C9H11CdCl2NO6 (P-1): theory against experiment

Volume
- calculated, r²SCAN+rVV10: 10.61 Å³/atom
- measured: 11.44 Å³/atom (300 K, diffraction)